First-principles data

| crystal | symmetry | system | measured | functional | remark | result |
|---|---|---|---|---|---|---|
| trigonal WMo2S6 | P3m1, no. 156 | uniaxial strain ∥ [11-20]: +2% | - | PBE+D3(BJ) | - | cell volume per atom 17.4 A^3/atom |
| cubic ZrNi3 | Pm-3m, no. 221 | - | - | AM05 | doubtful: the average over energy may be far from the value at the Fermi level itself, and can even change the other way | density of states within about 0.2 eV of the Fermi energy 1.201 states/eV per atom; mean magnitude of the group velocity on the Fermi surface 1.156 10⁵ m/s |
| trigonal In3Ga5N8 | P3m1, no. 156 | - | - | PBE | - | unit-cell edge length a 3.351 Å; c-axis lattice parameter 21.97 Å; density 6.258 g/cc; ⟨dNN⟩ 2.007 Å |
| rhombohedral AgAu3O2 | R-3m, no. 166 | - | - | LDA | - | cell volume per atom 16.5 A^3/atom |
| trigonal Zn2HgSTe2 | P3m1, no. 156 | - | - | PBE | - | bulk modulus B 43 GPa |
| trigonal Zn3In2S6 | P3m1, no. 156 | uniaxial strain ∥ [1-100]: +1.5% | Zn3In2S6 (P3m1): optical gap 2.74 eV (extrapolated as for an indirect gap, at room temperature, by diffuse reflectance, on a powder) | HSE06 | - | theoretical E_gap 0.83 eV |
| monoclinic Al3As2PO12 | C2, no. 5 | - | - | PBE | - | cell volume per atom 14.3 A^3/atom |
| trigonal TiMoN2 | P-3m1, no. 164 | - | - | r2SCAN | doubtful | mean magnitude of the group velocity on the Fermi surface 3.428 10⁵ m/s |
| high quartz (silica) | - | uniaxial strain ∥ [11-20]: +0.5% | - | r2SCAN | - | strain energy 0.107 meV atom⁻¹; uniaxial normal stress (compression negative) 0.658 GPa |
| wurtzite InN | P63mc | - | C12 104 GPa (wurtzite, 300 K); InN (P63mc): C11 225 GPa (film, grazing-incidence inelastic x-ray scattering), C13 108 GPa (film, grazing-incidence inelastic x-ray scattering), C33 265 GPa (film, grazing-incidence inelastic x-ray scattering) | PBEsol | - | G_VRH 54.12 GPa; VRH Young's modulus 143.2 GPa; C11 214.5 GPa; C12 106.2 GPa; C13 88.01 GPa; C33 222.7 GPa |
| cubic CdSn3O4 | Pm-3m, no. 221 | in the CdNi3O4 lattice | - | revPBE | - | density of states within about 0.2 eV of the Fermi energy 0.155 states/eV per atom |
| Hf2VWMn4 | R-3m | on the lattice of Ti2VWMn4 | - | r2SCAN | - | theoretical E_gap 0.00 eV |
| trigonal TaWS2Se2 | P3m1, no. 156 | - | - | r2SCAN | - | density of states within about 0.2 eV of the Fermi energy 0.408 states/eV per atom |
| CsCl-type CaTl | Pm-3m, no. 221 | sheared by +2.25% between the [001] and [110] axes | - | PBE | - | ⟨dNN⟩ 3.345 Å; shortest Ca–neighbor distance in the first coordination shell 3.345 Å; maximum distance from Ca to its first-shell neighbors 3.417 Å |
| stannite Cu2HgSiTe4 | I-42m | -0.75% uniaxial strain along [110] | - | PBE | - | strain energy 0.329 meV atom⁻¹ |
| monoclinic TiMnO3F2 | P2_1/m, no. 11 | - | - | PBE+U | - | cell volume per atom 13.1 A^3/atom |